Crystal	Symmetry	Case	Theory	Remark	Result	lab value
sodium lithium tin iodide (NaLiSn2I6)	R3, rhombohedral	-	DFT (PBEsol)	-	lowest zone-centre optic mode frequency (negative when imaginary) 32.56 cm^-1; average high-frequency dielectric constant 6.442; orientationally averaged refractive index in the long-wavelength limit 2.538	-
CaMnCr4Se8	F-43m	+1% uniaxial strain along [111], other dimensions held	PBEsol+DMFT	-	theoretical bandgap energy 1.17 eV	-
Pb2SrO2F2	C2/m, monoclinic	-	DFT (LDA)	doubtful	directionally averaged hole effective mass (harmonic mean) 1.714 m₀	-
Al5P2As3	I-4m2	+1% biaxial strain in the (110) plane	DFT (LDA)	-	average volume per atom 21.6 Å³/atom	-
Nb10CoRh intermetallic	C2/m, monoclinic	-	DFT (PBEsol)	doubtful: the cell and its end members may not have kept one structure	enthalpy of mixing ΔH_mix from the Cmmm end members Nb5Rh and Nb5Co 3.094 meV/atom	-
boron nitride (BN)	Fmm2, orthorhombic	applied [001]–[100] shear of +6.75%	GFN1-xTB (tight binding)	-	lowest zone-centre optic mode frequency (negative when imaginary) 633.6 cm^-1	-
potassium silver bismuth chloride (KAg2BiCl6)	R-3, rhombohedral	-	DFT (PBEsol)	-	elastic stiffness coefficient c44 4.79 GPa; Γ-point frequency of the computational cell's topmost phonon branch 243.2 cm^-1; Poisson's ratio (Hill) 0.335; isotropic aggregate VP 2.437 km s⁻¹; transverse elastic wave velocity in the polycrystal 1.213 km s⁻¹; elastic Debye temperature θD 130.3 K	-
NaCl-type scandium phosphide	-	-	DFT (LDA)	-	Poisson's ratio (Hill) 0.240; isotropic aggregate VP 7.525 km s⁻¹; transverse elastic wave velocity in the polycrystal 4.401 km s⁻¹; elastic Debye temperature θD 557.9 K	-
titanium gallium nitride (Ti2GaN)	R3m, rhombohedral	-	DFT (PBEsol)	-	elastic Debye temperature θD 632.2 K	-
Mg4SSe2Te	P-4m2, tetragonal	-0.8% strain applied along the [110] axis	DFT (r2SCAN)	-	average volume per atom 27.0 Å³/atom	-
cobalt ruthenium palladium silicide (Co3RuPd4Si4)	I-42m, tetragonal	-	DFT (r2SCAN)	doubtful: the result may have an error that comes from the set-up or the analysis	Γ-point frequency of the computational cell's topmost phonon branch 414.8 cm^-1	-
barium cadmium fluoride (Ba2CdF6)	P-3m1, trigonal	-	r²SCAN+D4	-	theoretical minimum direct band gap 5.979 eV	-
Nb5Mo intermetallic	P4/mmm, tetragonal	-	DFT (PBEsol)	-	density of states within about 0.2 eV of the Fermi energy 1.147 states/eV per atom; Voigt–Reuss–Hill shear modulus 43.88 GPa; Young's modulus (Voigt–Reuss–Hill average) 122.5 GPa; elastic stiffness coefficient c11 305.4 GPa; elastic stiffness coefficient c12 146.9 GPa; elastic stiffness coefficient c13 143.2 GPa	-
η-Sn4Au	Ccce, orthorhombic	-1.6% strain applied along the [001] axis	DFT (r2SCAN)	-	density of states within about 0.2 eV of the Fermi energy 0.414 states/eV per atom; E_strained − E_unstrained 1.663 meV/atom; axial stress under uniaxial loading (tensile positive) -1.112 GPa	-
hexagonal cadmium telluride	-	under biaxial strain of +1.5% in the (11-20) plane	PBEsol0	-	theoretical bandgap energy 1.73 eV	CdTe (P63mc): band gap 1.47 eV (film, UV-Vis absorption)
MgPt2In intermetallic	P4/mmm, tetragonal	-	rev-vdW-DF2	-	enthalpy of formation -0.67 eV/atom	-
2H-tungsten disulfide	P63/mmc, hexagonal	+0.75% strain applied along the [11-20] axis	vdW-DF-cx	-	E_strained − E_unstrained 0.714 meV/atom; axial stress under uniaxial loading (tensile positive) 1.703 GPa	-
NbPt	Pmma	+3.6% shear strain between [010] and [001]	DFT (r2SCAN)	without LO-TO splitting	highest Γ-point phonon frequency 207 cm^-1	-
cobalt palladium silicide (Co3PdSi4)	R3, rhombohedral	-	hybrid DFT (HSE06)	-	density of states within about 0.2 eV of the Fermi energy 0.314 states/eV per atom	-
lanthanum lutetium scandium oxide (La6LuScO2)	Fm-3m, cubic	+1% biaxial (001) strain at constant perpendicular cell length	rMS-RPBEl	-	density of states within about 0.2 eV of the Fermi energy 0.866 states/eV per atom; E_strained − E_unstrained 1.457 meV/atom; mean biaxial stress (tension positive) 1.108 GPa	-
potassium sodium thallium oxide (KNaTl2O2)	Cm, monoclinic	-	MACE-MPA-0 (machine-learned potential)	without LO-TO splitting	highest Γ-point phonon frequency 337 cm^-1	-
C2Cl4S2	P21/c	-	r²SCAN+D3(BJ)	-	theoretical bandgap energy 3.17 eV	-
NbSrSbO6	Cm, monoclinic	-	MS1	-	theoretical minimum direct band gap 3.461 eV	-
Sn3V2S7Se3	P3m1, trigonal	-	DFT (LDA)	-	magnetization M 0.14 μB per atom	-